First-principles data

hexagonal Ni₂Au₃Sr (P6/mmm)
functional: HSE06
remark: doubtful: the run may have ended in a false, metastable or unconverged electronic or spin state
net magnetic moment: 0.2 μB per atom

monoclinic TiSeTe (P2₁/m), using the HfSeTe cell parameters
functional: r2SCAN+D3(BJ)
density of states within about 0.2 eV of the Fermi level: 0.338 states/eV per atom

NiAs-type SnIr, (112̄0) biaxial strain, ε = -0.75%
functional: r2SCAN
volume: 19 Å³ per atom
observed: unstrained SnIr (P63/mmc): volume 19.05 Å³/atom (diffraction)

trigonal Sr₂CN₂H₂ (P3̄m1)
functional: mTASK
mean electron effective mass: 0.81 electron masses

trigonal Ga₂InTeSe₂ (P3m1), pressure: 1 GPa
functional: MVS
calculated smallest direct gap: 1.322 eV

CuCl₂, nanosheet, uniaxial strain of -1.2% in the sheet plane, transverse to the shortest primitive vector
functional: LDA
net magnetic moment: 0.0 μB per atom

B-Ta₂O₅
functional: GW (G0W0 from HSE06)
calculated band gap: 5.1 eV
observed: Ta2O5 (Amm2): band gap 4.0 eV (powder, diffuse reflectance)

hexagonal close-packed Ar
functional: OFR2
remark: doubtful
hole mass (harmonic mean over directions): 3.908 m_e

rhombohedral GaSc₃Se₃S₃ (R3)
functional: HSE06
density: 4.062 g/cm³
mean distance to the nearest neighbour: 2.555 Å
lattice constant a: 6.538 Å
lattice constant c: 17.81 Å
mean distance from the Ga site to its 6 nearest neighbours: 2.568 Å

tetragonal Sn₂AgCuPd₄ (P4/nmm)
functional: PBEsol
remark: doubtful
extinction coefficient at 589 nm: 2.518

Pb3Cu2SSe4 (R3m)
functional: PBEsol
density of states within about 0.2 eV of the Fermi level: 0.435 states/eV per atom

Ga3Al3P4Sb2 (P3m1)
functional: PBEsol
remark: without LO-TO splitting
highest zone-center phonon frequency: 430 cm⁻¹

IrO3 (R-3c)
functional: MACE-MPA-0 (machine-learned potential)
volume: 11 Å³ per atom

cubic BiVO₃ (Pm3̄m)
functional: LDA
remark: not the ground state; doubtful
volume: 11 Å³ per atom

CaSn2S3 (P-3m1)
functional: PBEsol
volume: 24 Å³ per atom

orthorhombic Cu₃CaO₄ (Cmmm)
functional: MACE-MPA-0 (machine-learned potential)
lowest optical phonon at the zone centre (negative if imaginary): 95.44 cm⁻¹